Simulation summary

| compound | symmetry | system | functional | volume [Å³/atom] | lab value |
|---|---|---|---|---|---|
| B4 Tb1 W1 | Cmmm | - | GGA-PBE | 10.7 | - |
| Ge3 Lu5 | P6₃/mcm | - | r²SCAN | 22.8 | - |
| Ge4 Ir1 Tl1 | I4/mcm | - | r²SCAN | 22.4 | - |
| F6 Ga1 K1 Tl2 | R3̄ | - | GGA-PBEsol | 17.0 | - |
| Br1 Cl1 Hg2 | I4mm | - | r²SCAN+D4 | 29.2 | - |
| Cl5 Cs1 Sr2 | P4/mmm | - | r²SCAN+rVV10 | 43.2 | - |
| Ca7 Fe2 O10 | R3̄m | - | r²SCAN+U+rVV10 | 13.2 | - |
| RbHg2F6 | Fm-3m | - | r²SCAN | 18.9 | - |
| Ag1 Cr1 K4 P2 | Pmma | - | r²SCAN+rVV10 | 27.7 | - |
| Ga1 Li1 O6 Si2 | C222 | - | r²SCAN | 13.3 | Ga1 Li1 O6 Si2 (P21/c): volume 10.08 Å³/atom (273 K, diffraction) |
| Cu2 I1 La2 | P6₃/mmc | - | GGA-PBE | 28.0 | - |
| FeO3 | Pm-3m | - | r²SCAN+U | 12.5 | - |
| Co1 Ge1 Mn1 Ni1 | F4̄3m | - | GGA-PBEsol | 11.5 | - |
| Ba1 Cu1 Se2 Te1 Y1 | Cmcm | - | HSE | 28.7 | - |
| F3 Lu1 | R3̄c | - | r²SCAN+U+rVV10 | 16.1 | - |
| Co1 Mn1 Si1 | P6̄2m | - | r²SCAN | 11.8 | Co1 Mn1 Si1 (Pnma): volume 12.34 Å³/atom (diffraction) |
| C6H4O4S2 | P1 | - | r²SCAN+D4 | 12.1 | - |
| B4 Co1 Np1 | Pbam | no spin | r²SCAN | 9.1 | - |
| Cl6 Cs2 K1 Y1 | Fm3̄m | - | r²SCAN0 | 34.9 | - |
| Nb4 P1 Ru1 | I422 | - | r²SCAN | 16.4 | - |
| Ba1 Bi1 Pt1 Sn2 | I4mm | - | r²SCAN | 28.6 | - |
| C1 Ge1 Mn3 | Pm3̄m | - | r²SCAN | 12.8 | C1 Ge1 Mn3 (I4/mcm): volume 11.68 Å³/atom (diffraction) |
| Ba1 Ge4 Na2 | P1 | - | r²SCAN | 29.6 | - |
| Mo1 Te2 | P31m | - | r²SCAN+D4 | 26.4 | Mo1 Te2 (P63/mmc): volume 24.96 Å³/atom (diffraction) |
| Fe5 K1 O6 | P1 | - | r²SCAN+U | 11.0 | - |
| Ba3 Na4 O15 V4 | R3̄m | - | r²SCAN+U | 16.8 | - |
| N9 Sb1 | R3̄ | - | r²SCAN+D4 | 14.3 | - |
| Na2LiBiO4 | P2/c | - | r²SCAN | 12.0 | - |
| Al2 C1 O4 Sc2 | R3m | - | r²SCAN+rVV10 | 10.9 | - |
| BeNiMnO4 | P4122 | - | r²SCAN+U | 8.7 | - |
| Sr(OH)2·2H2O | Cm | - | r²SCAN+rVV10 | 8.9 | - |
| As2 Ga1 Li1 Sr1 | P3m1 | - | r²SCAN | 22.9 | - |